compound & space group & system & method & remark & result & observed \\
\hline
PdRuF6 & R-3 & +0.5% biaxial strain in the (0001) plane & DFT-r2SCAN & - & maximum local spin moment 1.401 μB; total energy per atom referenced to zero strain 0.108 meV/atom; average in-plane normal stress (+ tensile, − compressive) 0.229 GPa & - \\
Ti$_{4}$RuPd & No. 123 & -3% biaxial strain in the (001) plane, other dimensions held & DFT-HSE06 & - & computed energy gap 0.00 eV & - \\
CoCuAl$_{2}$ & No. 26 & - & HISS & doubtful & average volume per atom 12.1 Å^3/atom & - \\
Hf2SnPtSe8 & P2/m & -1.2% uniaxial strain along [100] & rVV10 & without LO-TO splitting & highest Γ-point phonon frequency 221 cm-1 & - \\
Co$_{2}$FeGa & No. 123 & - & TM & - & total magnetic moment per atom 1.24 μB per atom & Co2FeGa (Heusler): saturation moment per atom 1.26 μB \\
Cs$_{2}$PbClI$_{3}$Br$_{2}$ & No. 42 & - & DFT (LDA) & - & average volume per atom 36.6 Å^3/atom & - \\
Zr2Al & I4/mcm & +3% uniaxial strain along [100] & MACE-MPA-0 (machine-learned potential) & - & total energy per atom referenced to zero strain 0.016 meV/atom; uniaxial stress σ (positive in tension) 0.004 GPa & - \\
4H-SnS2 & P63mc & +2.25% shear strain between [1-100] and [11-20] & r²SCAN+D3(BJ) & - & computed energy gap 1.46 eV & unstrained SnS2 (4-layer polytype, P63mc): band gap 2.22 eV (optical absorption) \\